Calculated properties

1. CsO6Se2Y [Pa-3, No. 205]: r²SCAN mean atomic volume 17 A^3/atom; vs expt.: volume = 17.10 Å³/atom (298 K, diffraction)
2. AuMgPdSn [F-43m, No. 216]: r²SCAN unscreened intraband plasma energy 6.60 eV, energy of the lowest-lying plasmon 12.96 eV, localised surface plasmon Q factor (−ε_1/ε_2) for 633 nm light 0.05, solar absorptance of an opaque sample 34 %, luminous transmittance of a 10 nm thick film 19 %, mean interband ε″ (800–2500 nm) 24
3. Li2O6TeV [Pnn2, No. 34]: r²SCAN ΔE_f -2.0 eV/atom
4. Ta14NbMo [Cmmm]: r²SCAN reflectivity (450 nm) 45 %, reflectivity (550 nm) 41 %, reflectivity (633 nm) 49 %, reflectivity (650 nm) 53 %
5. CaScSe2 [R-3m, No. 166]: r²SCAN spectral width of the hyperbolic regime 0.23 eV, mean interband ε″ (800–2500 nm) 2.6
6. ordered Mg0.5Cd0.5S [P3m1, No. 156]: r²SCAN elastic modulus c11 85.9 GPa, elastic modulus c12 50.3 GPa, elastic modulus c13 43.1 GPa, elastic modulus c33 93.4 GPa, elastic modulus c44 16.7 GPa, elastic modulus c14 0.0 GPa
7. AuBr6HgNa2 [P1, No. 1]: r²SCAN+rVV10 electron DOS effective mass 7.1 m0, conduction band effective density of states N_c at 300 K 4.7e+20 per cm³, energy distance to the next-lowest conduction band with the same spin orientation 1.02 eV, valence-band hole effective mass 12 m0, m_h* (DOS) 12 m0, effective density of states at the valence band edge at 300 K 1.1e+21 per cm³
8. CuF9Hg2Rb3 [C2/m, No. 12]: r²SCAN+U mean atomic volume 17 A^3/atom